DFT results

r2SCAN run on Hg5ZnSe5Te (P3, No. 143) finished: lattice constant a = 7.539 Å, lattice constant c = 7.148 Å, density = 7.509 g/cm³, mean distance to the nearest neighbour = 2.608 Å, shortest distance from Zn to its first shell of neighbours = 2.482 Å, longest distance from Zn to its first shell of neighbours = 2.484 Å
LAK run on Sn3O4 (P21/c), -0.75% uniaxial strain along [001] finished: calculated band gap = 2.16 eV [experiment: Sn3O4 (P21/c): band gap = 2.61 eV (nanostructure, diffuse reflectance)]